Simulation summary

LDA predicts that MnFe2Co3 (P4/mmm) (-2.4% biaxial strain in the (110) plane) has a density of states within about 0.2 eV of the Fermi level of 0.383 states/eV per atom, a spin polarisation near the Fermi level of 16.95 % and a largest spin moment on one atom of 3.242 μB.

r2SCAN+D3(BJ) predicts that vanadium pentasulfide (P2$_{1}$/m) (under biaxial strain of +0.5% in the (001) plane) has an energy relative to the unstrained cell of 0.356 meV/atom and a mean in-plane stress, positive in tension of 0.549 GPa.

rVV10 gives Ta2W2S7Se (P3m1) a lowest optical phonon at the zone centre (negative if imaginary) of 17.53 cm⁻¹.

AM05 predicts that the Ti-Rh-Zn compound TiRhZn (P4mm) has a calculated band gap of 0.00 eV.

HSE06 predicts that bismuth tantalate (I4$_{1}$/a) has a calculated smallest direct gap of 4.836 eV. In experiments on BiTaO4 (P-1), the band gap is 3.06 eV (powder, UV-vis diffuse reflectance).

HISS gives EuAgSn3 (I4mm) a calculated band gap of 0.00 eV.

vdW-DF3-opt2 predicts that the Nb-Ni compound Nb$_{2}$Ni (I4/mcm) (under biaxial strain of +2.4% in the (100) plane) has a density of states within about 0.2 eV of the Fermi level of 1.214 states/eV per atom.

PBEsol+DMFT predicts that iron(III) tantalate (I$\bar{4}$m2) (under biaxial strain of -1.2% in the (001) plane) has a largest lasting moment of a d shell in the paramagnet of 4.705 μB and a largest instantaneous moment of a d shell of 4.732 μB.